Compound; Space group; Case; expt.; Functional; Remark; Result
GaAuCa₂; Fm3̄m; -; -; PBEsol; -; V/N 23.1 Å³/atom
NbZrHfTe₆; P3m1; -; -; rVV10; -; "density of states within about 0.2 eV of the Fermi energy 0.500 states/eV per atom; Voigt–Reuss–Hill shear modulus 20.92 GPa; modulus of elasticity (Hill average) 51.51 GPa; c11 76.12 GPa; c12 16.28 GPa; c13 16.67 GPa"
Zn2GeO4; Imma; -; Zn2GeO4 (R-3): band gap = 4.4 eV (powder, diffuse reflectance); HSE06; -; theoretical band-gap energy 2.97 eV
KRbI2BrCl; P1; -; -; PBEsol; -; "theoretical density 3.394 g cm⁻³; mean nearest-neighbour distance 3.017 Å; unit-cell edge length a 6.525 Å; b 6.538 Å; unit-cell parameter c 11.57 Å; mean bond length at the Rb site for 5-fold coordination 3.325 Å"
Ta₂SrBaN₂O₄; I4mm; -; Ta2SrBaN2O4 (alloy, Pm-3m): band gap = 1.95 eV (diffuse reflectance); HISS; -; theoretical band-gap energy 3.29 eV
lead(II) telluride (PbTe); P6₃/mmc; +1.6% strain along [112̄0], no Poisson relaxation; -; r2SCAN; -; "strain energy per atom 1.566 meV/atom; uniaxial normal stress (compression negative) 0.878 GPa"
InGa2P3; I-4m2; +1.5% biaxial strain in the (001) plane; -; GFN1-xTB (tight binding); -; V/N 23.7 Å³/atom
SrClI; P4/nmm; using the SrBrI cell parameters; -; LDA; -; theoretical direct gap E_g,dir 3.826 eV
CdSb₂; P4₃2₁2; -; -; HSE06; -; E_form -0.09 eV per atom
L12 Pt₃Hf; Pm3̄m; -; -; r2SCAN; without LO-TO splitting; highest-frequency Γ mode without LO–TO splitting 165 cm⁻¹
AlGa₆AsSb₆; Imm2; ε_[100] = -0.5%, uniaxial; -; HSE06; -; "longest Al–X distance (X = first-shell neighbor) 2.670 Å; average transverse strain 0.111 %"
MgGa2O4; Cmcm; on the lattice of MgAl2O4; unstrained MgGa2O4 (spinel, Fd-3m): refractive index = 1.869 (single crystal, at 800 nm, ellipsometry); r2SCAN; -; "lowest zone-center optical phonon frequency (negative if imaginary) 76.02 cm⁻¹; ε_∞ (isotropic average) 3.634; n_avg (long-wavelength limit, mean over directions) 1.906"
Si₄C₃Ge; P4̄3m; -; -; PBEsol+D3(BJ); -; V/N 12.4 Å³/atom
zinc-blende CdSe; F-43m; -; band gap = 1.7 eV (sphalerite, 300 K, direct); HSE06; -; theoretical band-gap energy 1.48 eV
Ir₂TaSc; Pm; -; -; LDA; -; V/N 15.7 Å³/atom
InPS₃Se; P1; ε_[001] = +1.5%, uniaxial; -; r2SCAN; without LO-TO splitting; highest-frequency Γ mode without LO–TO splitting 541 cm⁻¹